First-principles data

Within PW91, MoP in P-6m2 (+1.6% uniaxial strain along [0001], other dimensions held) is found to have a density of states N(E) averaged over approximately EF ± 0.2 eV of 0.407 states/eV per atom, an avg. Fermi velocity vF of 5.981 10⁵ m/s, an energy difference ΔE with respect to the unstrained lattice of 5.488 meV per atom and a uniaxial stress σ (positive in tension) of 7.054 GPa.
Within r2SCAN, LaNi2Si2 in I4/mmm is found to have a density of states N(E) averaged over approximately EF ± 0.2 eV of 0.714 states/eV per atom, an orientationally averaged unscreened plasma frequency of 4.636 eV, an ωp (basal plane) of 4.357 eV, a c-axis Drude plasma frequency of 5.150 eV, a ρ0λ averaged over transport directions of 11.78 10⁻¹⁶ Ω m² and a basal-plane ρλ of 12.48 10⁻¹⁶ Ω m².
Within PBEsol, Cs2NaYCl6 in Fm-3m is found to have an atomic volume of 30 Å3/atom. Measurements on it find a volume of 30.97 Å³/atom (diffraction).
Within PW91, Ag3 Fe1 in Pm-3m, No. 221 (remark: not the ground state) is found to have a calculated electronic band gap of 0.0 eV.
Within HSE06@PBE, C1 Cd1 S3 in R-3c, No. 167 is found to have a calculated minimum direct energy gap of 2.286 eV.
Within PBEsol, Al1 Ga1 P2 in P-4m2, No. 115 (+1.2% (110) biaxial strain) is found to have an atomic volume of 21 Å3/atom.
γ-CuI was studied in r2SCAN, where its calculated minimum direct energy gap equals 1.678 eV. When CuI (F-43m) is measured, the band gap is 3.0 eV.
Within PBEsol, As2 Fe1 in Pnnm, No. 58 (under an applied pressure of 20 GPa) is found to have an atomic volume of 13 Å3/atom. In experiments on As2 Fe1 (Pnnm) at ambient pressure, the volume is 15.24 Å³/atom (diffraction).